Calculated properties

| Compound | Space group | Case | Method | Remark | Result | expt. |
|---|---|---|---|---|---|---|
| monoclinic CoMgPt₂O₄ | P2/m, #10 | - | PBEsol | - | spin polarization ratio near the Fermi energy -14.10 %; highest spin magnetic moment among all atomic sites 0.141 μ_B | - |
| trigonal ordered CdS₀.₅Se₀.₅ | P3m1, #156 | (0001)-plane biaxial strain: +2.25%, cell clamped out of plane | Stillinger-Weber (force field) | - | strain-induced change in total energy 11.29 meV per atom; mean in-plane stress σ∥ (positive = tensile) 2.948 GPa | - |
| orthorhombic Sn₂HfSiO₈ | Pmmm, #47 | biaxial ε∥ = +2%, (001) plane | PBE | - | mh* (harmonic average over directions) 2.148 m_e | - |
| Pt | - | - | WC | - | average volume per atom 15.2 A^3/atom | volume = 15.08 Å³/atom (diffraction) |
| tetragonal MnNaAs | P4/nmm, #129 | biaxial ε∥ = +1.2%, (110) plane | MACE-MPA-0+D3(BJ) (machine-learned potential) | - | strain-induced change in total energy 1.476 meV per atom; mean in-plane stress σ∥ (positive = tensile) 1.065 GPa | - |
| cubic InN | - | - | GFN1-xTB (tight binding) | - | average volume per atom 17.4 A^3/atom | InN (P63mc): volume = 15.39 Å³/atom (diffraction) |
| orthorhombic AlCuTi₂ | Cmmm, #65 | - | revTPSS | - | mean density of states in a window of roughly ±0.2 eV centred on EF 1.029 states/eV per atom; mean Fermi velocity ⟨vF⟩ 3.027 10⁵ m/s | - |
| Nd2Sc2Mn4Ge7 | Fmm2 | - | PBE | - | formation energy from the elements -0.48 eV/atom | - |
| Mo2SSe3 | - | sheet, -0.75% biaxial strain in its plane | PBEsol | doubtful | E_vac − E_VBM 5.62 eV | - |
| orthorhombic ordered Mg₀.₅Zn₀.₅O | Pmn2₁, #31 | -2.4% uniaxial strain parallel to [001] | PET-MAD-S 1.6 (machine-learned potential) | - | average volume per atom 11.7 A^3/atom | - |
| AlMoCo4 | F-43m | - | PBEsol | - | formation energy from the elements -0.11 eV/atom | - |
| monoclinic NiPdIr₂Ge₄ | Pm, #6 | - | vdW-DF-cx | - | mean density of states in a window of roughly ±0.2 eV centred on EF 0.249 states/eV per atom | - |
| cubic PbTiO3 | Pm-3m | - | HSE06 | - | calculated energy gap 2.75 eV | - |
| tetragonal Mo₂NbHf₂C₅ | I4/mmm, #139 | - | PET-MAD-S 1.6 (machine-learned potential) | - | bulk modulus B 256 GPa | - |
| rhombohedral CdK₂Se₂O₆ | R3̄m, #166 | biaxial ε∥ = +1%, (0001) plane | PBE | - | strain perpendicular to the (0001) plane -0.650 % | - |
| orthorhombic Sn₄Ag₃Au | Pmma, #51 | - | r2SCAN | - | formation energy from the elements 0.04 eV/atom | - |
| monoclinic Al₂GaLuO₆ | Cm, #8 | - | PBEsol | - | unit-cell parameter a 12.49 Å; cell length b 3.125 Å; c lattice constant 5.878 Å; mass density 5.849 g cm⁻³; mean nearest-neighbour distance 1.832 Å; lattice parameter β (conventional cell) 102.4 ° | - |
| trigonal SnSi₂Ge₃ | P3m1, #156 | biaxial ε∥ = +0.5%, (0001) plane | PBEsol | - | mean density of states in a window of roughly ±0.2 eV centred on EF 0.049 states/eV per atom; strain-induced change in total energy 0.487 meV per atom; mean in-plane stress σ∥ (positive = tensile) 0.760 GPa | - |
| L12 Pt₃Ti | - | biaxial ε∥ = -2.4%, (001) plane | MEAM (force field) | - | frequency of the lowest Γ-point optical mode (negative values denote imaginary frequencies) 122.5 cm⁻¹ | - |
| monoclinic Sb₄Bi₃I₃ | C2/m, #12 | - | PBE | - | average volume per atom 37.9 A^3/atom | - |
| orthorhombic Ti₂NbHfO₈ | Cmm2, #35 | +4.5% [100]/[001] shear strain | PBE+U | - | magnetization M 0.00 μ_B/atom | - |
| trigonal InBNAs | P3m1, #156 | - | MACE-MPA-0 (machine-learned potential) | - | bulk modulus B 73 GPa | - |
| orthorhombic V₂TiWO₈ | Cmmm, #65 | - | PBE | doubtful: it includes the strain energy of another functional's geometry | formation energy from the elements -2.38 eV/atom | - |
| orthorhombic ordered W₀.₇₅Mo₀.₂₅S₂ | Imm2, #44 | +0.75% [100]/[010] shear strain | GFN1-xTB (tight binding) | doubtful | average electron effective mass 0.88 m_e | - |
| SrSiP2 | P3m1 | - | r²SCAN+rVV10 | - | average volume per atom 26.1 A^3/atom | - |
| SiO2 | Cc | -1.2% uniaxial strain along [010] | rev-vdW-DF2 | - | average volume per atom 14.2 A^3/atom | unstrained SiO2 (Cc): volume = 14.65 Å³/atom (diffraction) |
| rock-salt GaN | - | - | PBEsol | - | average volume per atom 9.4 A^3/atom | GaN (P63mc): volume = 11.52 Å³/atom (diffraction) |
| Hg4SSeTe2 | Cm | - | PBE | - | calculated energy gap 0.00 eV | - |
| rhombohedral ordered MgS₀.₈Se₀.₂ | R3m, #160 | - | PBE | - | formation energy from the elements -1.38 eV/atom | - |
| monoclinic ZnMgAs₂O₇ | C2, #5 | - | mBJ | - | mh* (harmonic average over directions) 4.195 m_e | - |
| trigonal ZrTe₂ | P3̄m1, #164 | (0001)-plane biaxial strain: +3%, cell clamped out of plane | PBE+D3(BJ) | - | frequency of the lowest Γ-point optical mode (negative values denote imaginary frequencies) 99.41 cm⁻¹ | - |
| VPdNi | Imm2 | - | PBE | - | mean density of states in a window of roughly ±0.2 eV centred on EF 0.923 states/eV per atom; mean Fermi velocity ⟨vF⟩ 3.265 10⁵ m/s | - |